Computed values

| Crystal | Symmetry | Case | Functional | Volume [Å³ per atom] | experiment |
|---|---|---|---|---|---|
| HfSiC2 | P3m1, No. 156 | - | PET-OMat-S (machine-learned potential) | 13.3 | - |
| simple cubic Bi | Pm-3m, No. 221 | - | rSCAN | 34.7 | Bi (R-3m): volume = 35.07 Å³/atom (78 K, diffraction) |
| EuMnSi2O6 | C2/c | - | PBE+U | 12.6 | - |
| wurtzite MgO | P63mc | +1.6% uniaxial strain along [0001] | DFT (PBEsol) | 11.9 | unstrained MgO (Fm-3m): volume = 9.33 Å³/atom (diffraction) |
| SnGe3Te4 | C2/m, No. 12 | ε_[001] = -0.8%, uniaxial | PET-MAD-S 1.6 (machine-learned potential) | 28.0 | - |
| Sr2HfTiO6 | P4/mmm, No. 123 | ε_biax = +2% in the (001) plane | PET-OMAD-S (machine-learned potential) | 13.1 | - |
| Co2Pd3Sb2 | Ibam | - | DFT (PBE) | 15.8 | - |
| Sb2FeAlO6 | C2/m | - | DFT (PBEsol) | 11.0 | - |